Ba3 Y1 (space group Pmm2, #25) was studied in PET-OMAD-S (machine-learned potential), where its cell volume per atom equals 46.7 Å3/atom.
Within HSE, orthorhombic zinc germanium nitride is found to have an a-axis lattice constant of 5.452 Å, a unit cell dimension b of 6.436 Å, a lattice parameter c of 5.184 Å, a density of 6.061 g/cm³, an average distance from each atom to its closest neighbor of 1.897 Å and a mean bond length at the Ge site for 4-fold coordination of 1.858 Å. In experiments on it, a = 6.45, b = 5.462, c = 5.193 Å (ordered orthorhombic, wurtzite-derived, powder X-ray diffraction, on the paper's own axes).
Ti2CdN (space group Cmcm) (on the lattice of Zr2CdN) was studied in r2SCAN+rVV10, where its electronic density of states near the Fermi level (within about 0.2 eV) equals 0.724 states/eV per atom.
Within r²SCAN, Cl6 K1 Li1 Pd1 (space group P312, #149) (-2.4% equibiaxial strain in (112̄0)) is found to have a strain energy per atom of 2.378 meV/atom and an average of the two in-plane principal stresses (tension taken as positive) of -0.591 GPa.
Within r²SCAN, face-centered tetragonal indium is found to have a (ρλ)_ab of 7.484 10⁻¹⁶ Ω m² and a ρ × λ parallel to the c axis of 7.144 10⁻¹⁶ Ω m².
Within r2SCAN0, InGaPAs (space group P2221) is found to have a calculated band gap of 1.96 eV.
Within GGA-PBEsol, Co1 Mo4 Nb1 (space group Cmm2, #35) (under biaxial strain of +2.4% in the (001) plane, other dimensions fixed) is found to have an electronic density of states near the Fermi level (within about 0.2 eV) of 0.794 states/eV per atom, a strain energy per atom of 29.28 meV/atom and an average of the two in-plane principal stresses (tension taken as positive) of 12.45 GPa.
In4Sb3Se (space group Pmm2) was studied in GGA-PBEsol, where its elastic-constant Debye temperature TD equals 146.8 K.
Ba1 Se4 Sn2 Sr1 (space group P2/m, #10) was studied in r²SCAN, where its min. optical phonon freq. at Γ (imag. as negative) equals -38.46 1/cm, its ⟨ε∞⟩ equals 8.351 and its long-wavelength refractive index n∞ averaged over polarisation directions equals 2.890.
Within GGA-PBEsol, Rb2NaAuO (space group P4/mmm) is found to have a calculated band gap of 0.57 eV.
HgTl2PbCl4 (space group C2/m) was studied in GGA-PBEsol, where its conduction-band effective mass equals 0.35 m₀.
Within HSE, Mo1 Nb1 W2 (space group P1̄, #2) is found to have an enthalpy of formation of -0.08 eV/atom.
gallium(III) sulfide (space group R3̄c, #167) was studied in HSE, where its calculated lowest direct bandgap equals 1.787 eV. Measurements on Ga2S3 (α, monoclinic, Cc) find an optical gap of 3.44 eV.
Within SevenNet-l3i5 (machine-learned potential), Au1 Lu1 O2 (space group P6₃/mmc, #194) is found to have a B0 of 121 GPa.
Within r²SCAN, Al1 Cu2 Ni1 (space group I4/mmm, #139) is found to have an a-axis lattice constant of 3.519 Å, a lattice parameter c of 7.526 Å, a density of 7.583 g/cm³ and an average distance from each atom to its closest neighbor of 2.488 Å.
Hf1 S8 Sn3 (space group R3̄m, #166) was studied in BLYP, where its cell volume per atom equals 26.7 Å3/atom.
LaAgO3 (space group Ama2) was studied in HSE, where its calculated band gap equals 2.73 eV.
Within LDA, Al1 As1 Ga3 N3 (space group Pm, #6) is found to have an electronic density of states near the Fermi level (within about 0.4 eV) of 0.059 states/eV per atom.
Within GGA-PBEsol, aluminum tantalate (space group C2/m, #12) (at the lattice parameters of GaTaO₄) (remark: without LO-TO splitting) is found to have a maximum zone-center phonon frequency (no LO-TO splitting) of 874 1/cm.
silica (space group C222₁, #20) was studied in HSE, where its calculated band gap equals 7.52 eV. As measured, SiO2 (quartz, P3121) has a band gap of 9.0 eV (approximate).
Within GGA-PBEsol, C1 Na1 O1 P1 (space group R3̄, #148) is found to have a cell volume per atom of 16.1 Å3/atom.
Au3 Bi2 Cs1 Rb2 (space group R3̄m, #166) was studied in LDA, where its conduction-band effective mass equals 0.13 m₀.
In1 O3 Sb1 (space group R3m, #160) was studied in GGA-PBEsol, where its cell volume per atom equals 15.7 Å3/atom.
Within PBEsol+U, MnCdTe2 (space group P-4m2) is found to have a calculated band gap of 0.81 eV. When MnCdTe2 (alloy, F-43m) is measured, the band gap is 2.2 eV (293 K, optical absorption edge).